DFT results

Compound, Space group, Method, Density of states within about 0.2 eV of the Fermi energy [states/eV per atom], Mean Fermi speed [10⁵ m/s], Arithmetic mean of the Voigt and Reuss shear moduli [GPa], Modulus of elasticity (Hill average) [GPa], Single-crystal elastic constant C11 [GPa], Single-crystal elastic constant C12 [GPa], experiment
HfTiN2, R3m, DFT (PBEsol), 0.384, 4.761, 86.66, 227.9, 324.8, 147.6, -
AlB2-type ScB2, P6/mmm, DFT-LDA, 0.305, 6.040, 212.4, 477.7, 536.9, 54.16, Young's modulus 480 GPa (experiment quoted from Levchenko et al.)